Simulation summary

1. sodium hexafluoroaluminate [R3]: r2SCAN meta-GGA (remark: without LO-TO splitting) highest optical phonon frequency at Γ 581 cm^-1 [experiment: Na3AlF6 (P21/c): highest zone-centre phonon = 608 cm⁻¹ (powder, 295 K, ATR infrared)]